YLaO₃ (P3m1, no. 156); PW91; calculated band gap: 4.05 eV
In₃NP₂ (P3m1, no. 156); optB88-vdW; calculated band gap: 0.00 eV
InTe (P6̄m2, no. 187), (0001) in-plane biaxial strain of -1.5%; PBE+D4; calculated band gap: 0.47 eV; vs experimental value: unstrained InTe (tetragonal TlSe-type, I4/mcm): band gap = 0.4 eV (77 K, scanning tunnelling spectroscopy)
GeSi₅C₅Sn (Pm, no. 6); PBE+D3(BJ); calculated band gap: 0.00 eV